First-principles data

| compound | symmetry | case | experiment | functional | result |
|---|---|---|---|---|---|
| UCr4C4 | I4/m | - | - | LDA+SOC | electronic DOS in a window of about ±0.2 eV centered on the Fermi energy 1.000 states/eV per atom |
| CaSc2O4 | Pnma | at 10 GPa | CaSc2O4 (Pnma) at ambient pressure: volume = 11.80 Å³/atom (diffraction) | PET-MAD-S 1.6 (machine-learned potential) | volume per atom 11.0 Å³/atom |